Calculated properties

antifluorite lithium oxide / a calculation of effective masses (r²SCAN on HSE06's structure, without spin-orbit coupling) / ⟨m_h*⟩ (r²SCAN): 2.18 m0 / conduction-band density of states effective mass: 1.12 m0 / m*_e along the lightest axis: 0.52 m0 / largest principal value of the conduction-band effective mass tensor: 0.52 m0 / energy separation to the next conduction band at the CBM: 5.00 eV / hole DOS mass: 7.13 m0
Pb2ThO4 (P4/mmm) / a calculation of effective masses (r²SCAN on HSE06's structure, without spin-orbit coupling) / ⟨m_h*⟩ (r²SCAN): 1.57 m0 / conduction-band density of states effective mass: 0.38 m0 / m*_e along the lightest axis: 0.38 m0 / largest principal value of the conduction-band effective mass tensor: 0.40 m0 / energy separation to the next conduction band at the CBM: 2.01 eV / hole DOS mass: 3.73 m0
Al3PS3 (No. 25) / a calculation of effective masses (r²SCAN on HSE06's structure, without spin-orbit coupling) / ⟨m_h*⟩ (r²SCAN): 1.37 m0 / conduction-band density of states effective mass: 0.47 m0 / m*_e along the lightest axis: 0.22 m0 / largest principal value of the conduction-band effective mass tensor: 0.80 m0 / energy separation to the next conduction band at the CBM: 0.97 eV / hole DOS mass: 4.13 m0
Ba2TaSbO6 (No. 146) / a calculation of effective masses (r²SCAN on HSE06's structure, without spin-orbit coupling) / ⟨m_h*⟩ (r²SCAN): 0.91 m0 / conduction-band density of states effective mass: 1.26 m0 / m*_e along the lightest axis: 0.99 m0 / largest principal value of the conduction-band effective mass tensor: 1.59 m0 / energy separation to the next conduction band at the CBM: 0.32 eV / hole DOS mass: 0.91 m0
SrGa2N2 (R-3m) / a calculation of effective masses (r²SCAN on HSE06's structure, without spin-orbit coupling) / ⟨m_h*⟩ (r²SCAN): 0.32 m0 / conduction-band density of states effective mass: 0.18 m0 / m*_e along the lightest axis: 0.13 m0 / largest principal value of the conduction-band effective mass tensor: 0.23 m0 / energy separation to the next conduction band at the CBM: 1.79 eV / hole DOS mass: 0.55 m0
chalcopyrite copper gallium sulfide / a calculation of effective masses (r²SCAN on HSE06's structure, without spin-orbit coupling) / ⟨m_h*⟩ (r²SCAN): 0.98 m0 / conduction-band density of states effective mass: 0.18 m0 / m*_e along the lightest axis: 0.18 m0 / largest principal value of the conduction-band effective mass tensor: 0.19 m0 / energy separation to the next conduction band at the CBM: 1.18 eV / hole DOS mass: 1.01 m0 [experimental value: hole mass = 0.69 m_e (single crystal, Hall-effect analysis), electron mass = 0.13 m_e (phase-shift-difference)]
Zr2TiSnO8 (zirconium titanium tin oxide) (No. 3) / a calculation of effective masses (r²SCAN on HSE06's structure, without spin-orbit coupling) / ⟨m_h*⟩ (r²SCAN): 3.24 m0 / conduction-band density of states effective mass: 5.50 m0 / m*_e along the lightest axis: 1.13 m0 / largest principal value of the conduction-band effective mass tensor: 13.25 m0 / energy separation to the next conduction band at the CBM: 0.61 eV / hole DOS mass: 4.25 m0
MgHgO2 (magnesium mercury oxide) (No. 166) / a calculation of effective masses (r²SCAN on HSE06's structure, without spin-orbit coupling) / ⟨m_h*⟩ (r²SCAN): 2.11 m0 / conduction-band density of states effective mass: 1.96 m0 / m*_e along the lightest axis: 0.37 m0 / largest principal value of the conduction-band effective mass tensor: 1.29 m0 / energy separation to the next conduction band at the CBM: 3.15 eV / hole DOS mass: 4.60 m0
AuAlO2 (gold aluminum oxide) (No. 119) / DFT (r2SCAN) / ⟨m_h*⟩ (r²SCAN): 1.21 m0 / conduction-band density of states effective mass: 0.83 m0 / m*_e along the lightest axis: 0.70 m0 / largest principal value of the conduction-band effective mass tensor: 0.92 m0 / energy separation to the next conduction band at the CBM: 3.17 eV / hole DOS mass: 2.97 m0
Ba2BiTaO6 (R-3) / a calculation of effective masses (r²SCAN on HSE06's structure, without spin-orbit coupling) / ⟨m_h*⟩ (r²SCAN): 0.44 m0 / conduction-band density of states effective mass: 1.30 m0 / m*_e along the lightest axis: 0.52 m0 / largest principal value of the conduction-band effective mass tensor: 0.57 m0 / energy separation to the next conduction band at the CBM: 0.42 eV / hole DOS mass: 0.68 m0
CaBePH (No. 129) / a calculation of effective masses (r²SCAN on HSE06's structure, without spin-orbit coupling) / ⟨m_h*⟩ (r²SCAN): 0.61 m0 / conduction-band density of states effective mass: 0.46 m0 / m*_e along the lightest axis: 0.34 m0 / largest principal value of the conduction-band effective mass tensor: 0.91 m0 / energy separation to the next conduction band at the CBM: 0.70 eV / hole DOS mass: 4.40 m0
TiGeO3 (No. 148) / DFT (r2SCAN) / ⟨m_h*⟩ (r²SCAN): 0.62 m0 / conduction-band density of states effective mass: 7.87 m0 / m*_e along the lightest axis: 1.83 m0 / largest principal value of the conduction-band effective mass tensor: 2.36 m0 / energy separation to the next conduction band at the CBM: 0.43 eV / hole DOS mass: 0.62 m0